formula & space group & system & theory & remark & result & observed \\
\hline
ZnAl2S4 & Fd-3m & - & PBEsol & - & lowest optical phonon at the zone centre (negative if imaginary) 121.5 cm⁻¹; mean lattice thermal conductivity at 300 K 12.16 W/(m K); mean lattice thermal conductivity at 300 K with a single isotope of each element 12.34 W/(m K) & - \\
ScYN2 & R3m & - & PBEsol & - & bulk modulus 131 GPa & - \\
fluorite-type NiSi₂ & - & at 2 GPa & PBEsol & - & phonon-limited resistivity at 300 K 11.1 μΩ cm & NiSi2 (Fm-3m) at ambient pressure: resistivity 50 μΩ cm (approximate value, silicide formed at 750 C) \\
NaInO2 & R-3m & -0.75% uniaxial strain along [0001] & PBEsol & - & mean transverse strain 0.115 % & - \\
Mg₂CaN₂ & #164 & - & MS2 & - & volume 13.0 Å³/atom & - \\
rock-salt HfB & Fm-3m & - & PBEsol & - & energy of formation -0.42 eV/atom & HfB (phase not stated): formation enthalpy -47 kcal/mol (298 K) \\
cubic CdF₂ & - & - & GW (G0W0@PBE) & - & calculated band gap 5.41 eV & band gap 8.0 eV (approximate) \\
TiZrHf₂N₄ & #139 & - & rev-vdW-DF2 & doubtful: it includes the strain energy of another functional's geometry & energy of formation -1.97 eV/atom & - \\
NiZn3 & P4/mmm & on the lattice of NiCu3 & WC & - & density of states within about 0.2 eV of the Fermi level 0.380 states/eV per atom & - \\
β-AlLi & #227 & +2% biaxial strain in the (001) plane & PBEsol & - & volume 16.0 Å³/atom & - \\
Ta & #229 & +2% biaxial strain in the (001) plane & PBE & - & calculated band gap 0.00 eV & unstrained Ta (Im-3m): band gap 0 eV (a metal, no gap) \\
alpha-quartz SiO₂ & - & +0.5% biaxial strain in the (0001) plane & PBEsol & without LO-TO splitting & top optical phonon 1142 cm-1 & unstrained SiO2 (P3221): highest zone-centre phonon 1157 cm⁻¹ (1.5 K, infrared reflectivity fit) \\
HgCdS₂ & #115 & - & HSE06@PBE & - & calculated smallest direct gap 1.187 eV & - \\
CV₂ & #164 & - & r2SCAN & - & resistivity from phonons at 300 K (in the basal plane) 24.34 μΩ cm; resistivity from phonons at 300 K (along c) 19.86 μΩ cm; electron-phonon coupling constant λ 0.168; electrons' mean free path at 300 K 11.18 nm & - \\
alpha-Sn & - & at 6 GPa & GFN1-xTB (tight binding) & without LO-TO splitting & top optical phonon 237 cm-1 & Sn (alpha (diamond cubic), Fd-3m): highest zone-centre phonon 196.7 cm⁻¹ (film, 300 K, Raman mapping) \\
Al₃GaN₄ & #121 & -1.5% biaxial strain in the (100) plane & AM05 & doubtful & mean electron mass 0.38 m_e & - \\